| crystal | symmetry | experiment | theory | result |
|---|---|---|---|---|
| D022 VPt3 | I4/mmm | saturation moment per atom 0.025 μB (4.2 K, high-field magnetization to 150 kOe) | HSE06 hybrid DFT | net moment 0.30 μB/atom |
| cesium hexafluorosilicate (Cs2SiF6) | Fm-3m | - | evGW0@PBEsol | calculated band gap 11.46 eV |